Computed values

Compound	Space group	Case	Theory	Remark	ω$_{max}$(Γ) [cm⁻¹]	experiment
Ta2Si3C4Ge	I-4m2	-	MACE-MPA-0 (machine-learned potential)	without LO-TO splitting	572	-
tetragonal AuRb$_{2}$H$_{5}$	#107	+2.4% biaxial strain in the (001) plane	PET-MAD-S 1.6+D3(BJ) (machine-learned potential)	without LO-TO splitting	2114	-
tetragonal Cu$_{2}$PdFe	#99	-	PET-OMat-S (machine-learned potential)	without LO-TO splitting	251	-
BaSrHf3Se8	Cm	on the lattice of BaSrHf3S8	HSE	without LO-TO splitting	245	-
trigonal GaBiSeO$_{6}$	#149	on the lattice of BiGaTeO6	r²SCAN+D3(BJ)	without LO-TO splitting	658	-
tetragonal Hg$_{3}$SeTe$_{2}$	#119	-2.25% uniaxial strain along [100], other dimensions held	Stillinger-Weber (force field)	without LO-TO splitting	207	-
trigonal Bi$_{2}$Mn$_{2}$Ba	#164	-	GGA-PBEsol	not the ground state; without LO-TO splitting	173	-
Rh2O3(II)-type In$_{2}$O$_{3}$	-	+3% biaxial strain in the (010) plane, other dimensions held	r²SCAN	without LO-TO splitting	563	unstrained In2O3 (cubic bixbyite, Ia-3): highest zone-centre phonon 636.2 cm⁻¹ (single crystal, 10 K, Raman spectroscopy)